First-principles data

We ran HSE06+D3 on Ir4SO3Cl4 (space group P3m1) and found that its theoretical band gap is 2.35 eV.

We ran DFT-LDA on B1 ZnO (-0.75% [001] uniaxial strain) and found that its theoretical band gap is 1.11 eV. Measurements on unstrained ZnO (wurtzite, P63mc) find a band gap of 3.2 eV.

We ran TASK on Na2LaO6I (space group R-3) (+1% biaxial strain in the (11-20) plane) and found that its theoretical band gap is 3.78 eV.

We ran HSE06 hybrid DFT on ZrSn3O8 (space group Cm) and found that its theoretical band gap is 3.85 eV.

When ordered BiTeSe0.5S0.5 (space group P-1) (in the Sb2Te2SeS lattice) is calculated with HSE06 hybrid DFT, the theoretical band gap is 0.00 eV.

When ordered Mg0.6Zn0.4Se (space group C2/m) is calculated with HSE06 hybrid DFT, the theoretical band gap is 1.26 eV.

When Ag2CaSiTe4 (space group I-42m) is calculated with HSE06 hybrid DFT, the theoretical band gap is 1.95 eV.

When HgGa4P4S (space group R3m) is calculated with DD-RSH-CAM, the theoretical band gap is 2.15 eV.

When ZrIrBi (space group F-43m) is calculated with HSE06 hybrid DFT, the theoretical band gap is 0.93 eV.

When Ti6FeRuRh4 (space group I4/mmm) is calculated with vdW-DF-C09, the theoretical band gap is 0.00 eV.

We ran MS0 on Zr4In3 (space group P6/mmm) and found that its theoretical band gap is 0.00 eV.

When RbPtO6I (space group P312) (+0.8% equibiaxial strain in (11-20)) is calculated with HSE06 hybrid DFT, the theoretical band gap is 3.82 eV.

We ran HSE06 hybrid DFT on TiTa2Ru (space group I4/mmm) and found that its theoretical band gap is 0.00 eV.

We ran HSE06 hybrid DFT on Cu3NbSe3Te (space group R3m) and found that its theoretical band gap is 1.94 eV.

When CuNbO3 (space group C2/m) (+2% equibiaxial strain in (001)) is calculated with r²SCANh, the theoretical band gap is 1.90 eV. In the lab, unstrained CuNbO3 (C2/m) shows a band gap of 2.0 eV.

When Fr2MoAgI6 (space group Fm-3m) is calculated with r²SCANh, the theoretical band gap is 1.61 eV.